DFT results

NbPt2 [Immm, #71], substitutional Pb impurity at the Pt site, 1 in 18; r2SCAN meta-GGA; N(E) within ~0.4 eV of EF: 0.497 states/eV per atom
TaZn2Al5 [C2/m, #12], substitutional vanadium impurity at the Ta site, 1 in 4; r2SCAN meta-GGA; a: 5.539 angstrom; b-axis length: 5.410 angstrom; cell length c: 8.557 angstrom; average bond length at the dopant site (12 nearest neighbors): 2.771 angstrom; volume change per atom: -1.024 %
Sr3CoC3P2N [Pm]; DFT-LDA (remark: doubtful: it includes the strain energy of another functional's geometry); E_f: -0.36 eV atom⁻¹
half-Heusler ZrRhSb; GGA-PBEsol; V/N: 20.4 Å³ per atom
La2RuFeSi4 [Amm2, #38]; OFR2; N(E) within ~0.4 eV of EF: 0.565 states/eV per atom
LaRhPdGa2 [P4/nmm, #129]; PET-OMat-S (machine-learned potential) (remark: without LO-TO splitting); highest optical phonon frequency at Γ: 235 cm⁻¹
rhombohedral perovskite LaNiO3, substitutional Ru impurity at the Ni site, 12.5% Ru; HSE06 hybrid DFT (remark: doubtful); N(E) within ~0.4 eV of EF: 0.000 states/eV per atom
Sn5Ge2Si5 [P3m1], neutral Si vacancy (site 3 of 5), 36-atom cell, from the pure elements; r2SCAN meta-GGA; ΔEf: 1.93 eV
D019 Fe3Ga [P63/mmc], Au substituting for Ga, 1 in 6; PBEsol+DMFT; long-time d-shell moment in the paramagnet (maximum over sites): 1.798 μ_B; max. instantaneous d moment: 2.362 μ_B
GeSiO4 [P21/c, #14]; AM05 (remark: doubtful: it includes the strain energy of another functional's geometry); E_f: -2.10 eV atom⁻¹
CaCu2O3 [Pmmn, #59], substitutional Mg impurity at the Cu site, 1 in 16; r2SCAN meta-GGA (remark: doubtful: the k-mesh, or the interpolation on it, may be too coarse); a: 4.072 angstrom; b-axis length: 10.11 angstrom; cell length c: 3.517 angstrom
Hf3SSe2Te3 [R3, #146], sheet, 1 layer; r²SCAN+D3(BJ); average nearest-neighbor distance: 2.678 angstrom; vertical height h between the lowest and highest atoms: 3.299 angstrom; a: 6.657 angstrom
Cs2AgCuBr6(100) surface [I4/mmm, #139], 7.4 Å film; HISS+SOC; calculated E_gap: 1.59 eV
Mo3Si4 [I4/mmm, #139]; mTASK; N(E) within ~0.4 eV of EF: 0.235 states/eV per atom
Ti2Te3(100) surface [C2/m, #12], 12.0 Å film; r²SCAN+SOC; work function φ: 4.44 eV
SrFe2PAs [I4mm], Ga substituting for As, 1 in 5; DFT-LDA (remark: doubtful: it includes the strain energy of another functional's geometry); substitution energy E_sub: 1.32 eV
rutile germanium(IV) oxide [P42/mnm, #136]; HSE06@PBE; calculated min. direct gap: 3.541 eV; vs measured: band gap 4.68 eV (rutile, 10 K, optical absorption)
La3BiO7 [Cmcm, #63], substitutional Ba impurity at the La site (7-fold site), 1 in 12; HSE06 hybrid DFT (remark: doubtful: two programs disagree under PBEsol); substitution energy E_sub: 4.71 eV
LiSc2NbN4 [Fmm2, #42], neutral Li vacancy defect, 32-atom cell, from the pure elements; r2SCAN meta-GGA; ΔEf: 3.72 eV
Sr2CaInN [P4/mmm], Pb substituting for Sr, 1 in 16; r2SCAN meta-GGA; N(E) within ~0.4 eV of EF: 0.738 states/eV per atom
WMoS3Te [Pm, #6], sheet, 1 layer; r²SCAN+D3(BJ); effective mass of electrons: 0.48 m_0
Mg2Pt5P2 [P4/mmm]; MS-B86bl; V/N: 15.3 Å³ per atom
Sc6GeSe2S3(010) surface [C2/m, #12], 5.6 Å film; GGA-PBEsol; surface energy per unit area: 1.03 J/m2
Cs3RbNa2As2 [P3m1, #156]; WC; calculated E_gap: 0.20 eV
ScBiO4 [Cmmm, #65]; MACE-MPA-0 (machine-learned potential); polycrystalline shear modulus in the Voigt-Reuss-Hill approximation: 67.45 GPa; VRH-averaged elastic modulus E: 174.6 GPa; Poisson's ratio (Voigt–Reuss–Hill average): 0.294; polycrystalline longitudinal elastic wave velocity vl: 5.948 km s⁻¹; speed of sound (shear waves, polycrystal): 3.213 km s⁻¹; θD from the mean sound velocity: 448.8 K
NiAlGe [F-43m]; r2SCAN meta-GGA; E_f: -0.42 eV atom⁻¹
La2Pd3AuP4 [C222], As substituting for P (site 2 of 3), 1 in 12; GGA-PBEsol; substitution energy E_sub: 0.33 eV
2H delafossite copper aluminum dioxide(10-10) surface, 9.9 Å film; GGA-PBEsol; ionization potential: 4.90 eV
PdAsS [P213], Te substituting for S, 1 in 8; mBEEF (remark: doubtful: it includes the strain energy of another functional's geometry); substitution energy E_sub: 0.41 eV
LaScAgGa(110) surface [F-43m, #216], 7.6 Å film; r2SCAN meta-GGA; work function φ: 3.32 eV
NbO2 [P-1]; r2SCAN meta-GGA; N(E) within ~0.2 eV of EF: 0.237 states/eV per atom
Ag2Zn2TeO6 [C2/m, #12]; GGA-PBEsol; B0: 81 GPa